{"formula": "Li4O5Te", "sg": "P-1, #2", "case": "S atom occupying an O lattice site (site 5 of 5), 1/20 substitution", "xc": "PBEsol", "remark": "doubtful: the cell isn't fully relaxed", "substitution energy [eV]": 3.35}
{"formula": "intermetallic Ti5Pt", "sg": "P2/m, #10", "xc": "r2SCAN", "DOS near EF (about ±0.4 eV) [states/eV per atom]": 1.225, "G_VRH [GPa]": 44.37, "VRH Young's modulus [GPa]": 120.4, "Hill-averaged Poisson ratio": 0.356, "longitudinal acoustic velocity (polycrystalline average) [km s⁻¹]": 5.209, "S-wave velocity of the polycrystalline material [km s⁻¹]": 2.460}
{"formula": "S3Sn2Te", "sg": "C2/m, #12", "case": "2D form, layer number N = 1", "xc": "HSE06+D3", "calculated minimum direct band gap [eV]": 1.349}
{"formula": "intermetallic La2RhBi4", "sg": "P-4m2, #115", "xc": "HSE06", "DOS near EF (about ±0.4 eV) [states/eV per atom]": 0.559}
{"formula": "intermetallic TiMnRuAl", "sg": "F-43m, #216", "case": "(1 1 0)-oriented surface, 8.4 Å slab", "xc": "rev-vdW-DF2", "magnetic moment [Bohr magnetons per atom]": 0.55}
{"formula": "Ba2Sr2Bi2S (barium strontium bismuth sulfide)", "sg": "I4/mmm, #139", "xc": "PET-OMat-S (machine-learned potential)", "G_VRH [GPa]": 17.50, "VRH Young's modulus [GPa]": 43.64, "elastic stiffness coefficient c11 [GPa]": 70.63, "elastic stiffness coefficient c12 [GPa]": 6.27, "elastic stiffness coefficient c13 [GPa]": 10.58, "elastic stiffness coefficient c33 [GPa]": 62.48}
{"formula": "BaSrAg2P2 (barium strontium silver phosphide)", "sg": "P-3m1, #164", "case": "neutral Sr monovacancy, 24-atom simulation cell", "xc": "r2SCAN", "calculated maximum gap around the Fermi energy [eV]": 0.510, "calculated E_gap (HOMO-LUMO) [eV]": 0.000}
{"formula": "niobium(IV) selenide", "sg": "P63/mmc, #194", "case": "Na atom occupying a Nb lattice site (site 2 of 2), 1/12 substitution", "xc": "r2SCAN+rVV10", "DOS near EF (about ±0.4 eV) [states/eV per atom]": 0.521}
{"formula": "WMo4N5 (tungsten molybdenum nitride)", "sg": "P-6m2, #187", "case": "neutral Mo monovacancy (site 1 of 2), supercell size: 40 atoms, reference: pure elements", "xc": "r2SCAN+SOC", "remark": "doubtful: the cells may differ in a second way, such as a distortion that only some of them made, so their differences needn't come from the stated change", "defect formation enthalpy ΔHf [eV]": -0.60}
{"formula": "AgHg2InSeS3", "sg": "Cm", "xc": "PBEsol", "E_form [eV/atom]": -0.30}
{"formula": "WO3", "sg": "P4/nmm", "xc": "PET-OMat-S (machine-learned potential)", "remark": "doubtful: this method may have relaxed the cell to another structure than the given one", "mean atomic volume [Å3/atom]": 14.3, "lab value": "volume = 13.83 Å³/atom (diffraction)"}
{"formula": "NiSSe", "sg": "R-3m, #166", "case": "2D form, 2-layer slab", "xc": "r2SCAN+D3(BJ)", "work function Φ [eV]": 5.14}
{"formula": "dicesium uranium hexabromide", "sg": "Fm-3m, #225", "case": "(1 1 1)-oriented surface, 6.4 Å slab", "xc": "MGGAC", "maximum spin magnetic moment on a single atom [Bohr magnetons]": 2.058}
{"formula": "MoS3TeV", "sg": "P-6m2, #187", "case": "Re atom occupying a Mo lattice site (next to 6 S), 1/6 substitution", "xc": "PET-OMat-S (machine-learned potential)", "remark": "doubtful: it includes the strain energy of another functional's geometry", "substitution energy [eV]": 1.37}
{"formula": "ZrTiPt2Si2 (zirconium titanium platinum silicide)", "sg": "P-4m2, #115", "case": "neutral Si monovacancy (site 2 of 2), 48-atom simulation cell", "xc": "LDA", "calculated maximum gap around the Fermi energy [eV]": 0.279, "calculated E_gap (HOMO-LUMO) [eV]": 0.094}
{"formula": "tetragonal scheelite bismuth vanadium tetraoxide", "sg": "I41/a, #88", "case": "Ag atom occupying a vanadium lattice site, 1/4 substitution", "xc": "TPSSh", "remark": "doubtful", "net μ_spin per cell [Bohr magnetons]": 0.500, "maximum spin magnetic moment on a single atom [Bohr magnetons]": 0.087}